Simulation summary

compound & symmetry & system & experiment & method & remark & result \\
\hline
CrB-type ScSi & Cmcm & (100) surface, 9.9 Å film & - & r²SCAN & - & work function 3.99 eV \\
cubic LuNi₄Cd intermetallic & F-43m & - & - & GGA-PBEsol & - & density of states within about 0.4 eV of the Fermi level 0.861 states/eV per atom \\
In2AlN3 & P-3m1 & (10-10) surface, 13.6 Å film & - & r²SCAN & - & work function 5.08 eV \\
V4Mo & R-3m & (0001) surface, 4.3 Å film & - & r²SCAN & - & work function 3.57 eV \\
FrOsF6 & R-3 & neutral F vacancy, 24-atom cell, from the pure elements & - & GGA-PBEsol & - & defect formation energy 4.37 eV \\
(10-10) trigonal strontium magnesium sulfide Sr₂MgS₃ surface & P-3m1 & 3.5 Å film & - & r²SCAN & - & ionization potential 3.73 eV \\
tetragonal tin titanium oxide Sn₂TiO₄ & P4₂/mbc & tantalum dopant on a tin site (TaSn), 1 in 8 & Sn2TiO4 (P42/mbc): optical gap = 1.5 eV (roughly, the onset of the photovoltage, at an unstated temperature, by surface photovoltage spectroscopy, on a powder) & HSE06 & doubtful: a missing or small moment may come from starting with too little spin, or none & calculated widest gap near the Fermi level 0.765 eV; calculated gap between filled and empty levels 0.000 eV \\
Mg3Cd2BeS3Te3 & Cm & - & - & r²SCAN50 & - & calculated band gap 4.69 eV \\
orthorhombic Mg₂HgHf₃Ti₃Ag₃ & Cmm2 & - & - & GGA-PBEsol & - & longitudinal speed of sound in a polycrystal 4.101 km/s; transverse speed of sound in a polycrystal 2.177 km/s; elastic Debye temperature 273.1 K \\
La3Cu4Al3In & R3m & - & - & r²SCAN & doubtful: it includes the strain energy of another functional's geometry & energy of mixing from La3Cu4Al4 and La3Cu4In4 in the I-43m structure 2.704 meV/atom \\
Rb2SrSn2Se4 & C2/m & - & - & HSE06 & - & calculated smallest direct gap 1.267 eV \\
rhombohedral scandium thallium boride Sc₃TlB & R-3m & carbon dopant on a boron site (CB), 1 in 7 & - & GGA-PBEsol & - & density of states within about 0.4 eV of the Fermi level 0.915 states/eV per atom \\
monoclinic barium strontium zirconium oxide Ba₃Sr₃ZrO₈ & C2/m & - & - & r²SCAN & - & energy of formation -3.09 eV per atom \\
(11-20) trigonal HfTaCN surface & P3m1 & 6.2 Å film & - & HSE06 & - & calculated band gap 0.00 eV \\
tetragonal magnesium zinc tin selenide Mg₂ZnSnSe₄ & I-42m & - & - & HSE06 & doubtful: the cell and its end members may not have kept one structure & energy of mixing from Zn3SnSe4 and Mg3SnSe4 in the I-42m structure -5.556 meV/atom \\
Sc4AuSe3 & P2/c & neutral H interstitial, 32-atom cell & - & HSE06 & - & density of states within about 0.4 eV of the Fermi level 0.389 states/eV per atom \\
Mg2Cd5HgTe8 & Cm & - & - & SevenNet-0+D3(BJ) (machine-learned potential) & - & energy of formation -0.44 eV per atom \\
tetragonal V₃Rh₂Pt intermetallic & P4/mmm & (110) face, 3.8 Å film & - & optB88-vdW & - & work function 4.73 eV \\
monoclinic Sc₆SiS₅ & C2/m & indium dopant on a silicon site (InSi), 1 in 4 & - & LDA & doubtful: it includes the strain energy of another functional's geometry & substitution energy 1.72 eV \\
tetragonal Ag₁₅In₄Sn intermetallic & P4/mmm & neutral indium vacancy (VIn) (site 2 of 2), 40-atom cell, from the pure elements & - & PET-OMat-S (machine-learned potential) & - & defect formation energy 0.73 eV \\
(100) tetragonal AgBiSTe surface & P4/nmm & 9.4 Å film & - & LDA & doubtful: it includes the strain energy of another functional's geometry & surface energy 0.25 J/m² \\
monoclinic lead titanium oxide PbTi₃O₇ & P2₁/m & tantalum dopant on a titanium site (TaTi) (site 3 of 3), 1 in 12 & - & r²SCAN & - & substitution energy 1.21 eV \\
tetragonal La₂Ir₃AgGa₄ intermetallic & P-4m2 & neutral gallium vacancy (VGa) (site 2 of 3), 30-atom cell, from the pure elements & - & SevenNet-l3i5 (machine-learned potential) & - & defect formation energy 1.84 eV \\
tetragonal potassium indium telluride KInTe₂ & I-42d & - & - & HSE06 & - & density 4.091 g/cm³; mean distance to the nearest neighbour 2.973 Å; lattice constant a 8.060 Å; mean distance from In to its 4 nearest neighbours 2.794 Å \\